{"formula": "InAlO₃", "sg": "R3c, #161", "xc": "SevenNet-l3i5 (machine-learned potential)", "shear modulus (Hill average) [GPa]": 91.96, "Young's modulus (Hill average) [GPa]": 233.2, "elastic constant C11 [GPa]": 346.7, "elastic constant C12 [GPa]": 144.8, "elastic constant C13 [GPa]": 82.48, "elastic constant C33 [GPa]": 238.8}
{"formula": "Cd₄HgS₅", "sg": "Cm, #8", "case": "V_S× center (site 2 of 5), 30-atom host supercell", "xc": "DFT (PBE)", "mean outward shift of the defect site's first shell of neighbours [Å]": -0.070, "largest shift of a host atom [Å]": 1.469}
{"formula": "MnAu₄", "sg": "I4/m, #87", "xc": "DFT (PBEsol)", "magnetic moment [μB/atom]": 0.82, "experiment": "saturation moment per atom 0.83 μB (macroscopic magnetization)"}
{"formula": "Ga₂TeS₂", "sg": "P1, #1", "xc": "PET-OMAD-S (machine-learned potential)", "formation energy [eV/atom]": -0.52}
{"formula": "TaNbAsP(100) surface", "sg": "Imm2, #44", "case": "10.1 Å thin film", "xc": "PW91", "work function [eV]": 4.65}
{"formula": "Hf₂ZrTiO₈", "sg": "P-42m, #111", "case": "Y_Hf center, 1 out of 4", "xc": "DFT (PBEsol)", "net spin moment of the cell [μB]": 0.999, "largest spin moment on one atom [μB]": 0.082}
{"formula": "Sc₂O₃(0001) surface", "sg": "R-3c, #167", "case": "4.8 Å thin film", "xc": "MACE-MPA-0 (machine-learned potential)", "surface energy [J/m2]": 1.34}
{"formula": "Co₂Cu(001) surface", "sg": "C2/m, #12", "case": "11.3 Å thin film", "xc": "RPBE", "density of states within about 0.2 eV of the Fermi level [states/eV per atom]": 0.949, "spin polarisation near the Fermi level [%]": -65.77, "largest spin moment on one atom [μB]": 1.827}
{"formula": "NbTaS₃Se", "sg": "Pm, #6", "xc": "PBE+D3(BJ)", "mean distance from Nb to its 6 nearest neighbours [Å]": 2.502}
{"formula": "CrMoCN", "sg": "P-6m2, #187", "xc": "DFT (PBEsol)", "density of states within about 0.4 eV of the Fermi level [states/eV per atom]": 0.398}
{"formula": "Sn₄HfGe₃N₈", "sg": "Pm, #6", "xc": "DFT (PBE)", "remark": "doubtful: it includes the strain energy of another functional's geometry", "energy of mixing from SnGeN2 and SnHfN2 in the Ima2 structure [meV/atom]": 2.088}
{"formula": "GeSiO₄(110) surface", "sg": "C222₁, #20", "case": "15.2 Å thin film", "xc": "HSE06@PBE", "electron affinity [eV]": 3.84}
{"formula": "SnSSe", "sg": "P3m1, #156", "xc": "PBE0@PBE", "calculated band gap [eV]": 1.90, "experiment": "SnSSe (alloy, P-3m1): band gap 1.59 eV (nanostructure, diffuse reflectance)"}
{"formula": "Bi3Se4", "sg": "R-3m", "case": "sheet, 2 layers", "xc": "DFT-LDA", "density of states within about 0.2 eV of the Fermi level [states/eV per atom]": 0.358}
{"formula": "HfSSe", "sg": "Cm, #8", "case": "sheet, 1-layer-thick film", "xc": "r²SCAN+D3(BJ)", "remark": "doubtful", "electron effective mass [m_e]": 0.41}
{"formula": "Nowotny–Juza LiZnN(110) surface", "case": "5.2 Å thin film", "xc": "DFT (PBE)", "ionization potential [eV]": 4.10}
{"formula": "Fe2CoPt", "sg": "Immm", "case": "(010) surface, 6.4 Å film", "xc": "DFT (PBE)", "mean distance to the nearest neighbour [Å]": 2.477, "distance between the film's outermost nuclei [Å]": 4.216, "shortest distance between two atoms [Å]": 2.447}
{"formula": "HfZrN₂", "sg": "Pm, #6", "case": "V_N× center (site 1 of 6), 24-atom host supercell, chemical potentials taken from the elemental phases", "xc": "DFT-LDA", "remark": "doubtful: it includes the strain energy of another functional's geometry", "formation energy [eV]": 4.55}
{"formula": "Nb₂SeS₃Br₄", "sg": "Cm, #8", "xc": "SCAN", "remark": "doubtful: it includes the strain energy of another functional's geometry", "formation energy [eV/atom]": -1.01}
{"formula": "hcp Zn", "sg": "P6₃/mmc, #194", "xc": "PET-MAD-S 1.6 (machine-learned potential)", "remark": "doubtful: it relaxed to a cell whose proportions differ from the given one's by over 8%", "volume [Å³/atom]": 15.1, "experiment": "volume 15.21 Å³/atom (diffraction)"}
{"formula": "β-RuP₄(001) surface", "case": "18.5 Å thin film", "xc": "DFT-LDA", "mean distance to the nearest neighbour [Å]": 2.202, "distance between the film's outermost nuclei [Å]": 17.61, "shortest distance between two atoms [Å]": 2.152}
{"formula": "Sn₃S₂Se₄", "case": "sheet", "xc": "r2SCAN meta-GGA", "electron affinity [eV]": 5.21}
{"formula": "PdPtSbSn(11-20) surface", "sg": "P3m1, #156", "case": "4.1 Å thin film", "xc": "DFT (PBE)", "remark": "doubtful: it includes the strain energy of another functional's geometry", "surface energy [J/m2]": 0.58}
{"formula": "Nb₂CrMnP₂", "sg": "Pmn2₁, #31", "xc": "MACE-MPA-0 (machine-learned potential)", "remark": "without LO-TO splitting", "highest zone-center phonon [cm-1]": 401}
{"formula": "Li2TaNbO6", "sg": "R-3", "case": "(11-20) surface, 5.2 Å film", "xc": "DFT (PBE)", "remark": "doubtful: the cells may differ in a second way, such as a distortion that only some of them made, so their differences needn't come from the stated change", "surface energy [J/m2]": 0.67}
{"formula": "Ge2Si", "sg": "I-4m2", "case": "Bi substituting for Ge (next to 4 Ge), 1 in 20", "xc": "GFN1-xTB (tight binding)", "calculated widest gap near the Fermi level [eV]": 0.384, "calculated gap between filled and empty levels [eV]": 0.000}
{"formula": "Zr2Ge2PCl", "sg": "P4mm", "case": "As substituting for Ge, 1 in 8", "xc": "revPBE", "remark": "doubtful", "density of states within about 0.4 eV of the Fermi level [states/eV per atom]": 0.267}
{"formula": "LuNiZnIn", "sg": "F-43m", "case": "Ga substituting for Zn, 1 in 8", "xc": "PET-OMAD-S (machine-learned potential)", "substitution energy [eV]": -0.05}
{"formula": "PbCd2S3", "sg": "Imm2", "case": "(100) surface, 8.4 Å film", "xc": "HSE06@PBE", "calculated band gap [eV]": 2.54}
{"formula": "1T-SnSe2", "sg": "P-3m1", "case": "sheet, 4 layers", "xc": "HSE06@PBE", "calculated band gap [eV]": 1.13, "experiment": "SnSe2 (P-3m1): band gap 1.0 eV (n-type)"}
{"formula": "Cd2HgS2Se", "sg": "P3m1", "case": "(11-20) surface, 6.4 Å film", "xc": "RPBE", "electron affinity [eV]": 3.82}
{"formula": "La4Ag8MgIn3", "sg": "Pm-3m", "xc": "PET-MAD-S 1.6 (machine-learned potential)", "bulk modulus [GPa]": 63}